SnPd3Se5 (R3, #146) | DFT-PBEsol | volume: 19.7 Å³/atom
AuMoZr2 (Fm-3m, #225) | EAM (force field) | volume: 20.4 Å³/atom
VGeSi (I4mm, #107) | PET-OMAD-S (machine-learned potential) | volume: 13.4 Å³/atom
Hg2Te2Se3S (Cm, #8), biaxial ε∥ = +1.5%, (001) plane | HSE06+D3(BJ) | volume: 25.9 Å³/atom
cadmium metatantalate (CdTa2O6) (C2/m, #12) | r2SCAN+rVV10 | volume: 13.2 Å³/atom
AlGa2ZnBa (I-4m2, #119), uniaxially strained by -1% along [001] | DFT (LDA) | volume: 20.8 Å³/atom
Hf3SiO8 (Immm, #71) | optB88-vdW | volume: 11.3 Å³/atom
hcp aluminum (P63/mmc, #194) | DFT-PBEsol | volume: 16.3 Å³/atom [observed: Al (Fm-3m): volume 16.41 Å³/atom (diffraction)]
In4CdP4Se (R3m, #160) | vdW-DF-cx | volume: 26.7 Å³/atom
Cu2SnSb (P-6m2) | hybrid DFT (HSE06) | volume: 19.3 Å³/atom
cadmium silicon phosphide chalcopyrite, biaxial ε∥ = -0.5%, (001) plane | DFT-PBEsol | volume: 20.9 Å³/atom
GaInLi2O4 (I-4, #82), P = 6 GPa | PET-OMat-S+D3(BJ) (machine-learned potential) | volume: 11.2 Å³/atom
BeHg3S2Se2 (Fmm2), -1% biaxial strain in the (001) plane | SevenNet-0+D3(BJ) (machine-learned potential) | volume: 23.6 Å³/atom
NaKRbFrOBr2 (Imm2, #44) | DFT (r2SCAN) | volume: 32.7 Å³/atom
RuVNb4 (P4/mmm, #123) | optPBE-vdW | volume: 16.7 Å³/atom
Cu2Ba2STeSe (Cm, #8) | PET-OMAD-S (machine-learned potential) | volume: 25.1 Å³/atom
Sc2Ni2Ga (Immm) | vdW-DF2 | volume: 17.0 Å³/atom
GeTiO4 (Cc, #9) | DFT-PBEsol | volume: 21.1 Å³/atom
WPtBaO6 (P312, #149) | hybrid DFT (HSE06) | volume: 15.3 Å³/atom
CuPt-ordered In0.5Al0.5P, P = 4 GPa | DFT-PBEsol | volume: 21.7 Å³/atom
wurtzite magnesium telluride | DFT-PBEsol | volume: 33.4 Å³/atom [observed: volume 32.42 Å³/atom (diffraction)]
PtTeS (P3m1, #156) | rVV10 | volume: 22.1 Å³/atom
Al4Ir (R-3m, #166) | DFT (LDA) | volume: 15.1 Å³/atom
Ag2Rb2SeTe (P-6m2, #187), biaxial ε∥ = -1%, (10-10) plane | r2SCAN+SOC | volume: 31.7 Å³/atom
Bi3Ba2 (Immm, #71), biaxial ε∥ = -2%, (001) plane | r2SCAN+D3(BJ) | volume: 37.4 Å³/atom [observed: unstrained Bi3Ba2 (Immm): volume 38.43 Å³/atom (293 K, diffraction)]
Cs2Li2SeTe (P4mm) | vdW-DF | volume: 33.9 Å³/atom
Al4AsS3 (I4/mmm, #139), uniaxially strained by +2.4% along [001] | r2SCAN+rVV10 | volume: 17.4 Å³/atom
V5Ru (Cmmm), +1.5% biaxial strain in the (100) plane | DFT-PBEsol | volume: 13.0 Å³/atom
LuHAt2 (P63/mmc, #194), P = 2 GPa | PET-MAD-S 1.6+D3(BJ) (machine-learned potential) | volume: 25.5 Å³/atom
zirconium tetrabromide (ZrBr4) (P2/c, #13) | MACE-MPA-0+D3(BJ) (machine-learned potential) | volume: 32.0 Å³/atom
ScNiC2 (Amm2) | SG4 | volume: 10.3 Å³/atom
KNaHfF6 (P312) | DFT-PBEsol | volume: 17.7 Å³/atom